With PET-OMAD-S (machine-learned potential), we obtain for ZrNb5N6 (Cmmm) a volume of 10.7 Å³ per atom. With SevenNet-l3i5 (machine-learned potential), we obtain for ZnMn3S4 (P-3m1) (P = 1.5 GPa) a volume of 16.6 Å³ per atom. Experiment gives ScPt (Pm-3m) a volume of 17.45 Å³/atom (diffraction). Calculations on B2 ScPt with rev-vdW-DF2 yield a volume of 17.7 Å³ per atom. Calculations on BaCdSb2 (I4/mmm) with r2SCAN meta-GGA yield a volume of 32.5 Å³ per atom. With DFT-LDA, we obtain for HgBa2CuO4 (P4/mmm) (-3% (001) biaxial strain) a volume of 16.4 Å³ per atom. When unstrained Ru (P63/mmc) is measured, the volume is 13.55 Å³/atom (diffraction). Calculations on hcp Ru (P63/mmc) (-1.2% biaxial strain in the (11-20) plane) with EAM (force field) yield a volume of 13.4 Å³ per atom. Experimentally, YTaO4 (P2/c) at ambient pressure has a volume of 12.21 Å³/atom (diffraction). Calculations on YTaO4 (P-4m2) (P = 6 GPa) with PW91 yield a volume of 11.2 Å³ per atom. Calculations on GeHf2O6 (C222) with PET-OMat-S (machine-learned potential) yield a volume of 22.2 Å³ per atom. In experiments on SiO2 (P6422), the volume is 13.23 Å³/atom (diffraction). With DFT (PBEsol), we obtain for high quartz (SiO2) a volume of 13.8 Å³ per atom. With DFT (PBE), we obtain for Mo4Cr4CN7 (P3m1) (+0.8% (0001) biaxial strain) (remark: doubtful) a volume of 9.2 Å³ per atom. In experiments on unstrained CuCl (P63mc), the volume is 21.25 Å³/atom (diffraction). Calculations on wurtzite CuCl (-3% strain applied along the [11-20] axis) with GFN1-xTB (tight binding) yield a volume of 20.8 Å³ per atom. Calculations on Sr2HfRuO6 (P4/mmm) with DFT (PBE) yield a volume of 13.3 Å³ per atom.